DFT results

Within DFT-LDA, CsRbHCl (R3m) is found to have a Hill shear modulus of 8.31 GPa, a polycrystalline Young's modulus (Hill) of 21.14 GPa, an elastic stiffness constant C11 of 24.56 GPa, an elastic stiffness constant C12 of 8.94 GPa and an elastic stiffness constant C13 of 12.10 GPa. triclinic AgCuIn2SSe3 (P1, No. 1) was studied in DFT (PBEsol), where its Hill shear modulus equals 18.65 GPa, its polycrystalline Young's modulus (Hill) equals 50.74 GPa, its highest Γ-point phonon frequency of the simulation cell equals 296.4 cm⁻¹, its enthalpy of mixing ΔH_mix from the I-4 end members AgCuIn2Se4 and AgCuIn2S4 equals 1.262 meV per atom, its Poisson's ratio (Hill) equals 0.360 and its polycrystalline longitudinal elastic wave velocity vl equals 3.898 km s⁻¹. monoclinic CdGa4O8Zn (C2/m, No. 12) was studied in HISS, where its Hill shear modulus equals 88.27 GPa, its polycrystalline Young's modulus (Hill) equals 232.5 GPa, its highest Γ-point phonon frequency of the simulation cell equals 745.2 cm⁻¹, its enthalpy of mixing ΔH_mix from the Imma end members ZnGa2O4 and CdGa2O4 equals 12.30 meV per atom, its Poisson's ratio (Hill) equals 0.317 and its polycrystalline longitudinal elastic wave velocity vl equals 7.102 km s⁻¹. rhombohedral GaNiSb (R-3m, No. 166) was studied in PET-OMat-S (machine-learned potential), where its Hill shear modulus equals 21.57 GPa, its polycrystalline Young's modulus (Hill) equals 59.86 GPa, its elastic stiffness constant C11 equals 123.7 GPa, its elastic stiffness constant C12 equals 75.96 GPa, its elastic stiffness constant C13 equals 76.12 GPa and its elastic stiffness constant C33 equals 99.45 GPa. Within r2SCAN meta-GGA, marcasite iron disulfide is found to have a Hill shear modulus of 136.0 GPa, a polycrystalline Young's modulus (Hill) of 316.2 GPa, a Poisson's ratio (Hill) of 0.163, a polycrystalline longitudinal elastic wave velocity vl of 8.276 km s⁻¹ and a vt (polycrystal) of 5.252 km s⁻¹. Measurements on FeS2 (Pa-3) find a longitudinal speed of sound of 7.865 km/s (295 K, Voigt-Reuss-Hill average of measured elastic constants). Measurements on FeS2 (pyrite, Pa-3) find a shear modulus of 125.8 GPa, a Young's modulus of 286.8 GPa (298 K, average value), a Poisson's ratio of 0.15 (isotropic polycrystalline average) and a transverse speed of sound of 5.05 km/s (mean value for mineral). NbNiSn (F-43m) was studied in MACE-MPA-0 (machine-learned potential), where its Hill shear modulus equals 78.09 GPa, its polycrystalline Young's modulus (Hill) equals 202.8 GPa, its elastic stiffness constant C11 equals 270.0 GPa, its elastic stiffness constant C12 equals 116.4 GPa, its elastic stiffness constant C44 equals 78.99 GPa and its Poisson's ratio (Hill) equals 0.298. Within PET-MAD-S 1.6 (machine-learned potential), trigonal BeHg2Te3 (P3m1, No. 156) is found to have a Hill shear modulus of 16.40 GPa, a polycrystalline Young's modulus (Hill) of 43.61 GPa, an elastic stiffness constant C11 of 61.29 GPa, an elastic stiffness constant C12 of 29.57 GPa, an elastic stiffness constant C13 of 29.58 GPa and an elastic stiffness constant C33 of 89.93 GPa. Within PET-OMat-S (machine-learned potential), orthorhombic Al2CoCu (Imm2, No. 44) is found to have a Hill shear modulus of 43.69 GPa, a polycrystalline Young's modulus (Hill) of 118.7 GPa, a Poisson's ratio (Hill) of 0.358, a polycrystalline longitudinal elastic wave velocity vl of 5.817 km s⁻¹, a vt (polycrystal) of 2.734 km s⁻¹ and an elastic-constant Debye temperature TD of 394.4 K. Within PET-OMat-S (machine-learned potential), orthorhombic Pd2Zr (Fddd, No. 70) is found to have a Hill shear modulus of 26.37 GPa, a polycrystalline Young's modulus (Hill) of 74.75 GPa, a Poisson's ratio (Hill) of 0.417, a polycrystalline longitudinal elastic wave velocity vl of 4.370 km s⁻¹, a vt (polycrystal) of 1.647 km s⁻¹ and an elastic-constant Debye temperature TD of 215.1 K. Within DFT (PBEsol), tetragonal Ca2OTe (P4/nmm, No. 129) is found to have a Hill shear modulus of 20.00 GPa, a polycrystalline Young's modulus (Hill) of 53.69 GPa, an elastic stiffness constant C11 of 86.24 GPa, an elastic stiffness constant C12 of 81.44 GPa and an elastic stiffness constant C13 of 19.24 GPa. Within PET-OMat-S (machine-learned potential), orthorhombic CdCuSb2 (Amm2, No. 38) is found to have a Hill shear modulus of 13.20 GPa, a polycrystalline Young's modulus (Hill) of 35.75 GPa, a Poisson's ratio (Hill) of 0.354, a polycrystalline longitudinal elastic wave velocity vl of 2.958 km s⁻¹, a vt (polycrystal) of 1.405 km s⁻¹ and an elastic-constant Debye temperature TD of 158.8 K. Within DFT (PBEsol), rhombohedral HfS6Se2Sn3 (R-3m, No. 166) is found to have a Hill shear modulus of 23.85 GPa, a polycrystalline Young's modulus (Hill) of 59.35 GPa, an elastic stiffness constant C11 of 71.12 GPa, an elastic stiffness constant C12 of 21.13 GPa and an elastic stiffness constant C13 of 20.47 GPa. cubic CaCl6Cs2Sr (Fm-3m, No. 225) was studied in DFT (PBEsol), where its Hill shear modulus equals 11.95 GPa, its polycrystalline Young's modulus (Hill) equals 30.93 GPa, its elastic stiffness constant C11 equals 58.64 GPa, its elastic stiffness constant C12 equals 8.34 GPa and its elastic stiffness constant C44 equals 6.88 GPa. Within MACE-MPA-0 (machine-learned potential), monoclinic NbRu4V7 (Cm, No. 8) is found to have a Hill shear modulus of 105.3 GPa, a polycrystalline Young's modulus (Hill) of 278.3 GPa, a highest Γ-point phonon frequency of the simulation cell of 323.9 cm⁻¹, an enthalpy of mixing ΔH_mix from the I4/mmm end members V2Ru and Nb2Ru of 17.75 meV per atom, a Poisson's ratio (Hill) of 0.321 and a polycrystalline longitudinal elastic wave velocity vl of 6.862 km s⁻¹. Within MACE-MPA-0 (machine-learned potential), tetragonal CaHf2Ir2 (I4/mmm, No. 139) is found to have a Hill shear modulus of 28.78 GPa, a polycrystalline Young's modulus (Hill) of 79.43 GPa, an elastic stiffness constant C11 of 157.4 GPa, an elastic stiffness constant C12 of 89.66 GPa, an elastic stiffness constant C13 of 89.07 GPa and an elastic stiffness constant C33 of 143.3 GPa. Within HSE06 hybrid DFT, monoclinic SeTe3Ti4 (C2, No. 5) is found to have a Hill shear modulus of 66.61 GPa, a polycrystalline Young's modulus (Hill) of 166.1 GPa, a Poisson's ratio (Hill) of 0.246, a polycrystalline longitudinal elastic wave velocity vl of 5.363 km s⁻¹, a vt (polycrystal) of 3.111 km s⁻¹ and an elastic-constant Debye temperature TD of 380.6 K.